Compound & Symmetry & Case & Theory & Remark & Result & measured \\
\hline
zinc-blende CuI & - & - & GFN1-xTB (tight binding) & - & electron band mass 0.16 m_0 & electron mass = 0.3 m_e (quoted handbook value) \\
CaCu$_5$ & P6/mmm & - & r2SCAN & - & compression modulus 104 GPa & - \\
Hf$_2$S$_6$Zr & - & nanosheet, -0.75% biaxial strain in its plane & PBEsol & - & calculated min. direct gap 1.073 eV & - \\
As$_4$CdZn & F222 & - & r2SCAN & - & G$_{VRH}$ 26.81 GPa; E$_{VRH}$ 68.04 GPa; Poisson's ratio (Voigt–Reuss–Hill average) 0.269; longitudinal sound velocity v$_l$ (polycrystalline) 3.872 km/s; transverse elastic wave velocity in the polycrystal 2.178 km/s & - \\
ideal beta-cristobalite O$_2$Si & - & -2% biaxial strain in the (110) plane & PBE & - & total energy per atom referenced to zero strain 11.29 meV/atom; half-trace of the in-plane stress tensor (compression negative) -5.061 GPa & - \\
HfSi$_4$TaW$_2$ & Pm & - & PET-OMat-S (machine-learned potential) & - & atomic volume 15.3 Å^3/atom & - \\
ScInN2 & P-3m1 & -2.4% uniaxial strain along [0001] & PET-MAD-S 1.6 (machine-learned potential) & - & total energy per atom referenced to zero strain 7.470 meV/atom; axial stress under uniaxial loading (tensile positive) -8.428 GPa & - \\
ReSSe & P63mc & at 2 GPa & PBE+D3(BJ) & - & change in cell volume -3.362 % & - \\
HfPt$_2$S$_8$Ti & C2/m & - & PET-MAD-S 1.6 (machine-learned potential) & - & compression modulus 43 GPa & - \\
PtAu & P-6m2 & - & EAM (force field) & - & compression modulus 210 GPa & - \\
SnTe & Cmcm & - & LDA & doubtful & average DOS within approximately ±0.2 eV of the Fermi level 0.034 states/eV per atom & - \\
B$_2$NP & Cm & - & PBE+D3 & without LO-TO splitting & maximum zone-center phonon frequency (no LO-TO splitting) 1071 1/cm & - \\
Al$_2$CdO$_6$Sn & P-6m2 & - & LDA & - & calculated band gap 0.00 eV & - \\
HfN$_6$Ti$_2$V$_3$ & C2/m & +2% uniaxial strain along [001] & r2SCAN & - & largest Ti–ligand distance in the first coordination shell 2.194 Å; strain averaged over the two transverse directions -0.404 % & - \\
C$_4$MoZr$_3$ & C2/m & +4.5% uniaxial strain along [001] & r2SCAN & - & average DOS within approximately ±0.2 eV of the Fermi level 0.361 states/eV per atom; total energy per atom referenced to zero strain 30.85 meV/atom; axial stress under uniaxial loading (tensile positive) 17.62 GPa & - \\
Mg4SiGe & R-3m & - & PBE & - & lattice parameter along the a axis 4.517 Å; lattice parameter c 22.10 Å; theoretical density 2.524 g cm⁻³; mean nearest-neighbour distance 2.759 Å; min. Ge–1NN distance 2.769 Å; largest Ge–ligand distance in the first coordination shell 2.773 Å & - \\
Ge$_3$Sn & R3m & +1% uniaxial strain along [0001] & GFN1-xTB (tight binding) & - & total energy per atom referenced to zero strain 0.755 meV/atom; axial stress under uniaxial loading (tensile positive) 0.829 GPa & - \\
I$_2$Li$_4$O & I4/mmm & - & PBEsol & - & calculated band gap 4.18 eV & - \\
CNZr$_2$ & R-3m & +3% biaxial strain in the (0001) plane & r2SCAN & - & average DOS within approximately ±0.2 eV of the Fermi level 0.252 states/eV per atom; average band velocity magnitude at E$_F$ 8.165 10⁵ m/s; total energy per atom referenced to zero strain 34.80 meV/atom; half-trace of the in-plane stress tensor (compression negative) 14.33 GPa & - \\
CoCuGe$_2$ & Pmn2$_1$ & -0.5% biaxial strain in the (100) plane & PBEsol & - & calculated band gap 0.00 eV & - \\
GeNi$_4$Si$_3$ & P2$_1$ & - & r2SCAN & - & average DOS within approximately ±0.4 eV of the Fermi level 0.353 states/eV per atom & - \\
NbRu$_4$TaTi$_2$ & P4/mmm & +1% biaxial strain in the (001) plane & PBEsol & - & out-of-plane strain ε$_⊥$ for the (001) orientation -1.152 % & - \\
TaNbC2 & P-6 & at 7.5 GPa & PET-OMat-S (machine-learned potential) & - & atomic volume 12.0 Å^3/atom & - \\
GeSiAs2Cl2 & C2 & - & GLLB-SC & doubtful & hole effective mass (harmonic mean over directions) 0.761 m_0 & - \\
GaInSSe & P-6m2 & -1% uniaxial strain along [1-100] & PBE+D3(BJ) & - & strain averaged over the two transverse directions 0.266 % & - \\
zinc-blende SiGe & F-43m & - & PBE & - & atomic volume 22.1 Å^3/atom & - \\
W3VS8 & P-6m2 & - & LDA & - & average DOS within approximately ±0.4 eV of the Fermi level 0.208 states/eV per atom; maximum spin magnetic moment on a single atom 0.001 Bohr magnetons & - \\
Mo$_3$S$_4$Te$_2$ & - & nanosheet, +0.8% uniaxial strain along a shortest lattice vector & Stillinger-Weber (force field) & - & total energy per atom referenced to zero strain 0.474 meV/atom; uniaxial membrane stress (negative in compression) 0.615 N/m & - \\
CaO$_3$Sn & P4mm & - & rigid-ion Morse (force field) & - & relative total energy (Pm-3m phase taken as zero) -0.26 meV/atom & - \\
B$_3$GaN$_2$P$_2$ & P-6m2 & - & LDA & - & lowest optical phonon frequency at Γ (imaginary shown as negative) 28.60 1/cm & - \\
Nb2W2As3P5 & Cm & +2% uniaxial strain along [010], other dimensions held & r2SCAN & doubtful: the average over energy may be far from the value at the Fermi level itself, and can even change the other way & average DOS within approximately ±0.4 eV of the Fermi level 0.296 states/eV per atom & - \\
AgCo$_2$Cu & P3m1 & - & EAM (force field) & - & atomic volume 13.0 Å^3/atom & - \\